Calculated properties

TlInCl2 (Fm-3m) by r²SCAN+rVV10 => volume 27.1 Å³ per atom
Ca3Al2Si3O12 (Ia-3d) by HSE06+D3 => volume 10.1 Å³ per atom [expt.: volume = 10.37 Å³/atom (103 K, diffraction)]
Mg7O6(OH)2 (P-3m1) by r²SCAN => volume 8.8 Å³ per atom
aluminium monoxycarbide (Al₂CO) (Pna2₁) by r²SCAN => net magnetic moment 0.00 μB per atom
Pt₂AuGa (P2/m) by r²SCAN => density 17.51 g/cm³, energy above competing phases 70 meV/atom, cohesive energy 4.77 eV/atom, states at Fermi level 0.25 per eV per atom
BiICl₂ (P2₁/m) by r²SCAN => density-of-states mass of the electrons 0.47 mₑ, electron mass in the lightest direction 0.25 mₑ, electron mass in the heaviest direction 1.37 mₑ, electrons' distance to the next band at their edge 1.38 eV, density-of-states mass of the holes 5.23 mₑ, hole mass in the lightest direction 1.48 mₑ
Pd₄P (021) (Cmmm) by r²SCAN => work function 4.80 eV
Th₂O₂NF (R3m) by HSE => net magnetic moment 0.00 μB per atom
Rh2GaTe (P4/nmm) by GGA-PBE => net magnetic moment 0.00 μB per atom
Y6Cu16Al7 (Fm-3m) by r²SCAN => density 6.26 g/cm³, energy above competing phases -3 meV/atom, cohesive energy 4.26 eV/atom, states at Fermi level 0.48 per eV per atom
BeInGaTe₄ (I4̄) by r²SCAN+rVV10 => formation energy -0.41 eV per atom
LiVF₆ (R3̄) by HSE => calculated band gap 5.08 eV